First-principles data

## Mg₂Ir₃Zn₆ in C2/m, (100) surface, d_slab = 8.6 Å
MS1 results
density of electronic states g(E) within roughly 0.2 eV on either side of the Fermi level: 0.471 states/eV per atom

## Sc₃CAs in Cmcm
DFT-PBEsol results
bulk elastic modulus: 109 GPa

## TiCu₆Al₆ in C2/m, zinc dopant on an aluminum site (site 2 of 3), 1/12 substitution
DFT-PBEsol results
density of electronic states g(E) within roughly 0.4 eV on either side of the Fermi level: 0.339 states/eV per atom

## YNiAl₄Ge₂ in R-3m
DFT-HSE06 results
density of electronic states g(E) within roughly 0.2 eV on either side of the Fermi level: 0.142 states/eV per atom

## IrPd₃ in I4/mmm, (100) surface, d_slab = 3.9 Å
r2SCAN+SOC results
remark: doubtful: it includes the strain energy of another functional's geometry
surface energy per unit area: 1.9 J/m^2

## V₃Mo₈ in C2/m, titanium dopant on a vanadium site (site 2 of 2), 1/9 substitution
SOGGA11 results
density of electronic states g(E) within roughly 0.4 eV on either side of the Fermi level: 0.610 states/eV per atom

## potassium dichloroiodate(I) in C2/c, (001) surface, d_slab = 13.0 Å
DFT-PBEsol results
IP: 6.3 eV

## Rb₂MgFeH₆ in P-3m1, neutral native iron interstitial, supercell of 60 atoms
DFT-HSE06 results
largest host-atom relaxation distance: 0.874 Å

## CaLaCuTe₃ in P2₁/m, (010) surface, d_slab = 6.4 Å
HSE03 results
remark: doubtful: it includes the strain energy of another functional's geometry
surface energy per unit area: 0.6 J/m^2

## Rh₂Si in Pnma, (001) surface, d_slab = 11.1 Å
DFT-HSE06 results
remark: doubtful: it includes the strain energy of another functional's geometry
surface energy per unit area: 2.3 J/m^2

## Cs₃BAs₂ in C2/c, (110) surface, d_slab = 20.2 Å
DFT-HSE06 results
surface energy per unit area: 0.2 J/m^2

## Cd₅ZnSe₅Te in P1, sulfur dopant on a selenium site (site 2 of 5), 1/10 substitution
optB88-vdW results
remark: doubtful: it includes the strain energy of another functional's geometry
substitutional energy: -0.4 eV

## La₄Si₂Sb in I-42d, gallium dopant on a silicon site, 1/8 substitution
DFT-r2SCAN results
density of electronic states g(E) within roughly 0.4 eV on either side of the Fermi level: 0.684 states/eV per atom

## dicopper tin trisulfide, (010)-oriented film, ~11 Å thick, indexed on the ordered crystal's axes
rev-vdW-DF2 results
IP: 4.9 eV

## Hf3TaS4Se4 in Cm, neutral Se vacancy (site 4 of 4), 24-atom cell
r2SCAN+D3(BJ) results
mean outward NN displacement Δr around the defect: -0.011 Å
largest host-atom relaxation distance: 0.045 Å

## Ti₂MnSeS₅ in Cm
r2SCAN+rVV10 results
remark: doubtful: the gap is so narrow that the bands may be crossed or inverted
calculated E_gap: 0.1 eV

## RbZnP in P63/mmc, (11-20) surface, 8.1 Å film
DFT-r2SCAN results
IP: 3.6 eV

## La₆RhCo₂ in P-31m, (11-20) surface, d_slab = 13.9 Å
HISS results
electron work function: 2.6 eV

## ordered Rb₂Se₀.₅Te₀.₅ in R-3m
DFT-PBEsol results
bulk elastic modulus: 14 GPa

## 4H-germanium carbide in P6₃mc
DFT-HSE06 results
calculated E_gap: 3.0 eV

## Na2CdSnS4 in I-4, (100) surface, 16.1 Å film
DFT-HSE06 results
conduction band minimum below the vacuum level: 3.7 eV

## ordered AlP₀.₂Sb₀.₈ in I-4, neutral antimony-on-phosphorus antisite defect, 40-atom supercell, elemental reference states
DFT-HSE06 results
remark: doubtful: it includes the strain energy of another functional's geometry
formation energy: 0.8 eV

## Cu₃Nb₂O₈ in P-1
DFT-PBEsol results
remark: not the ground state
density of electronic states g(E) within roughly 0.4 eV on either side of the Fermi level: 0.296 states/eV per atom
largest on-site spin moment: 0.535 Bohr magnetons
measured: ordered moment = 0.69 μB (triclinic, polar helicoidal magnetic phase, powder, for Cu, 1.6 K)

## AgAuAl₂O₄ in P-6m2, (11-20) surface, d_slab = 7.2 Å
HSE12s results
IP: 4.9 eV